Calculated properties

ordered InAl0.5Ga0.5Se3 [R3m] (m/n superlattice, m = 1, n = 1) was studied in rev-vdW-DF2, where its mean atomic volume equals 25.9 A^3/atom.

CsGeI3 [R3m] was studied in LAK (remark: doubtful: the k-mesh, or the interpolation on it, may be too coarse), where its hole effective mass mh* harmonically averaged over directions equals 0.117 m0.

InCuSeS [I2_12_12_1] (m/n superlattice, m = 1, n = 1) was studied in LDA+U, where its calculated bandgap energy equals 0.32 eV. Experimentally, InCuSeS (alloy, I-42d) has a band gap of 1.2 eV.

Within rigid-ion Morse (force field), ordered SrSi0.5Ge0.5O3 [Pmma] (m/n superlattice, m = 2, n = 2) is found to have a mean atomic volume of 10.8 A^3/atom.

Within PBEsol, CdPb2Se3 [Immm] is found to have an enthalpy of formation of -0.50 eV/atom.

Within r2SCAN, AmOCl [P4/nmm] is found to have a magnetic moment of 2.00 μB per atom.

YCaSe2 [P4/mmm] was studied in HSE06, where its mean atomic volume equals 24.5 A^3/atom.

ordered Ba0.5Sr0.5C2 [C2/m] (m/n superlattice, m = 2, n = 2) was studied in PBEsol, where its average electron effective mass equals 0.56 m0.

Within HSE06, AuSc [Pmma] is found to have a K0 of 112 GPa.

Mn2FeGa [P4/mmm] was studied in PBEsol, where its magnetic moment equals 1.39 μB per atom. As measured, Mn2FeGa (tetragonal Heusler (D0_22-type), I4/mmm) has a saturation moment per atom of 0.1775 μB (5 K, magnetometry).

Within PBEsol, ZrCuNaS3 [Cmcm] (remark: doubtful) is found to have an average electron effective mass of 0.54 m0.

Within HSE03, Ca4AgAuN2 [Amm2] (1 + 1 superlattice) is found to have a calculated bandgap energy of 0.00 eV.